Simulation summary

At the r2SCAN level, BFe (I4<sub>1</sub>/amd, No. 141) shows a mean atomic volume of 8.2 Å3/atom. As measured, BFe (Pnma) has a volume of 8.23 Å³/atom (300 K, diffraction).
At the r2SCAN+rVV10 level, the (21-30) surface plane of Mg<sub>6</sub>NiTe<sub>2</sub> (P-62m, No. 189) shows a surface formation energy of 0.49 J/m^2.
At the the Bethe-Salpeter equation for an X-ray absorption spectrum (on r2SCAN's bands) level, orthorhombic AlO<sub>3</sub>Y (remark: at one of O's 2 sites) shows a BSE absorption cross-section at the first O K-edge peak of 1.57 Mb.
According to HSE06, ordered GaAs<sub>0.75</sub>P<sub>0.25</sub> (P-43m, No. 215) has a calculated E<sub>g</sub> (direct) of 1.76 eV and a calculated band gap with SOC of 1.66 eV. In experiments on GaAs0.75P0.25 (alloy, F-43m), the band gap is 1.72 eV (film, photoluminescence).